{"formula": "VHfSSe3", "sg": "Pm, monoclinic", "xc": "DFT (PBE)", "density of states within about 0.2 eV of the Fermi level [states/eV per atom]": 0.459, "spin polarisation near the Fermi level [%]": 74.92, "largest spin moment on one atom [μB]": 1.242}
{"formula": "ScPb2NbO6", "sg": "Amm2", "xc": "RPBE", "calculated smallest direct gap [eV]": 2.881, "lab value": "ScPb2NbO6 (alloy, Pm-3m): band gap = 3.2 eV (optical absorption edge)"}
{"formula": "TaNb2N3", "sg": "P-62m, hexagonal", "xc": "PET-OMAD-S (machine-learned potential)", "volume [Å³ per atom]": 10.4}
{"formula": "ScInN2", "sg": "P4/mmm", "case": "at 3 GPa", "xc": "DFT-LDA", "calculated smallest direct gap [eV]": 1.009}
{"formula": "NbP", "sg": "P-6m2, hexagonal", "xc": "PET-OMat-S (machine-learned potential)", "elastic constant C44 [GPa]": 174.1, "Poisson's ratio (Hill average)": 0.239, "longitudinal speed of sound in a polycrystal [km/s]": 7.303, "transverse speed of sound in a polycrystal [km/s]": 4.275, "elastic Debye temperature [K]": 557.6}
{"formula": "rhombohedral KNbO3", "sg": "R3m", "case": "+0.5% uniaxial strain along [11-20]", "xc": "HSE06@PBE", "calculated band gap [eV]": 4.17}
{"formula": "Nb2W2Mo", "sg": "I4/mmm", "xc": "DFT-LDA", "volume [Å³ per atom]": 16.0}
{"formula": "anatase VO2", "case": "on the lattice of NbO2", "xc": "DFT (PBE)", "net moment [μB per atom]": 0.33}
{"formula": "CaTi4S8", "sg": "R-3m", "case": "-1% uniaxial strain along [11-20]", "xc": "PET-OMat-S (machine-learned potential)", "energy relative to the unstrained cell [meV/atom]": 0.668, "uniaxial stress, positive in tension [GPa]": -1.062}
{"formula": "β-Ge3N4", "sg": "P6_3/m, hexagonal", "xc": "PW91", "volume [Å³ per atom]": 13.0}
{"formula": "W3MoS8", "sg": "Pm, monoclinic", "xc": "DFT (r2SCAN)", "remark": "doubtful: it includes the strain energy of another functional's geometry", "energy of formation [eV per atom]": -0.73}
{"formula": "delta-YH2", "sg": "Fm-3m", "xc": "DFT (PBEsol)", "lowest optical phonon at the zone centre (negative if imaginary) [cm⁻¹]": 944.9}